Computed values

Experiment gives Mo2K2O7 (P-1) a volume of 15.79 Å³/atom (diffraction). According to PBE+U, Mo2K2O7 (P-1, #2) has a volume of 17.1 A^3/atom.

According to r2SCAN+rVV10, corrected for spin-orbit coupling, N6H24Sb4S3O12F12 (P3, #143) has a ΔH_f of -1.34 eV atom⁻¹.

According to r2SCAN0, L12 Pt3Sc (Pm-3m, #221) has a net spin moment of 0.10 μB per atom.

At the revPBE+D3 level, NiSO4·H2O (C2/c) (remark: D3 may have made this false) shows a spin moment at the Ni site of 1.61 μB.

Experimentally, ZrCuRbSe3 (Cmcm) has a band gap of 0.95 eV (diffuse reflectance). According to CAM-B3LYP, ZrCuRbSe3 (Cmcm, #63) (geometry optimized at the r²SCAN+rVV10 level) has a calculated VBM–CBM gap of 3.52 eV.

Experimentally, Be (P63/mmc) has a C33 of 336.4 GPa (hcp, single crystal), a C44 of 162.5 GPa (single crystal, 298 K, adiabatic) and a C66 of 136 GPa (single crystal). At the SCAN level, Be (P63/mmc) shows a single-crystal elastic constant C33 of 384 GPa, a single-crystal elastic constant C44 of 177 GPa and a single-crystal elastic constant C66 of 148 GPa.

According to rev-vdW-DF2, half-Heusler CoHfSb has a ΔH_f of -0.70 eV atom⁻¹.

Measurements on KTaO3 (Pm-3m) find a = 3.989 Å (perovskite, cubic, 298 K). At the r2SCAN level, KTaO3 (Pm-3m) shows an a-axis lattice constant of 3.991 angstrom.